Calculations on Br1 Cl5 Mn1 Tl2 [I4mm] with r²SCAN+rVV10 yield a calculated bandgap energy of 0.8 eV.
With r²SCAN, we obtain for Ga2Al4P3Sb3 [P3m1] a calculated bandgap energy of 0.0 eV.
With r²SCAN, we obtain for intermetallic La$_{2}$AgGa$_{3}$ [P3m1] a calculated bandgap energy of 0.0 eV.
With HSE06+D3(BJ), we obtain for Hf2 Se3 Ta1 Te3 [P3m1] (under biaxial strain of -4.5% in the (0001) plane) a calculated bandgap energy of 0.0 eV.
With LDA, we obtain for Cd5 Se4 Te1 [C2/m] a calculated bandgap energy of 0.0 eV. Experiment gives CdSe0.8Te0.2 (alloy, P63mc) a band gap of 1.56 eV (film, optical absorption).
With GAM, we obtain for Cr2In [I4/mmm] a calculated bandgap energy of 0.0 eV.
With r²SCAN+SOC, we obtain for rock-salt PbTe (+1.5% strain applied along the [110] axis) (remark: doubtful: the gap is so narrow that the bands may be crossed or inverted) a calculated bandgap energy of 0.0 eV. In experiments on unstrained PbTe (Fm-3m), the band gap is 0.31 eV (direct).
With M11, we obtain for Al1 B1 P2 [Pmn2$_{1}$] (+2.4% strain applied along the [001] axis) a calculated bandgap energy of 5.6 eV.
Calculations on H3 I1 Si1 [Pmn2$_{1}$] (cell parameters taken from SiH$_{3}$Br) with HSE06+D3 yield a calculated bandgap energy of 4.7 eV.
With HSE06+D3, we obtain for Ca1 Cl1 Mg1 Sb1 [R-3m] (cell parameters taken from CaMgAsCl) a calculated bandgap energy of 1.9 eV.
Calculations on cubic diamond (C) (under biaxial strain of -2.4% in the (110) plane) with HSE yield a calculated bandgap energy of 5.0 eV. In experiments on unstrained C (diamond, Fd-3m), the band gap is 5.4 eV (0 K).
With GGA-PBEsol, we obtain for intermetallic Pd$_{2}$Pt$_{2}$Al [C2/m] a calculated bandgap energy of 0.0 eV.
With HSE06@PBE, we obtain for SiSe2 [Cc] a calculated bandgap energy of 2.8 eV. Experiment gives SiSe2 (phase not stated) a band gap of 2.4 eV.
Calculations on Cl1 F1 Li1 [I4/mmm] with B1WC yield a calculated bandgap energy of 2.7 eV.
Calculations on Br [R-3m] with r²SCAN yield a calculated bandgap energy of 1.2 eV.
Calculations on Br4 Cl2 Rb2 Sn1 [C2/m] with LAK yield a calculated bandgap energy of 2.3 eV.